Computed values

formula & symmetry & functional & result & observed \\
\hline
tetragonal MoCrO6 & P4/mmm, No. 123 & MACE-MPA-0 (machine-learned potential) & elastic constant C44 47.70 GPa & - \\
rhombohedral Al3GaO6 & R-3, No. 148 & r²SCAN & bulk modulus 206 GPa & - \\
tetragonal Sn2LaKO6 & P4/mmm, No. 123 & MACE-MPA-0 (machine-learned potential) & volume 13.8 Å³ per atom & - \\
trigonal selenium & - & HSE06 & theoretical smallest direct gap 1.808 eV & smallest direct gap 1.95 eV (at an unstated temperature) \\